Calculated properties

* Cu₄S₆SiSn [Cm, #8], under biaxial strain of -3.6% in the (001) plane: LDA theoretical band gap Eg 0.24 eV; vs expt.: unstrained Cu2Sn0.5Si0.5S3 (alloy, Cc): band gap 1.4 eV
* Mg2GeO4 [Imma]: B3PW91 theoretical band gap Eg 5.18 eV; vs expt.: Mg2GeO4 (spinel, Fd-3m): optical gap 5.1 eV (film, spectroscopic ellipsometry)
* K2Na2HgAs2 [R-3m]: GW (G₀W₀@HSE06) theoretical band gap Eg 1.82 eV
* AgPtW₆ [Pm3̄, #200]: HSE06 theoretical band gap Eg 0.00 eV
* Mg₄O₅Zn [I4/mmm, #139], at 6 GPa: TASK theoretical band gap Eg 4.73 eV
* NbO₁₀TaV₂ [Amm2, #38]: HSE06 theoretical band gap Eg 3.01 eV
* Au₂Nb₃Ti₃ [R32, #155]: PBEsol+DMFT theoretical band gap Eg 0.00 eV
* CdPd [Pnma, #62]: r²SCAN theoretical band gap Eg 0.00 eV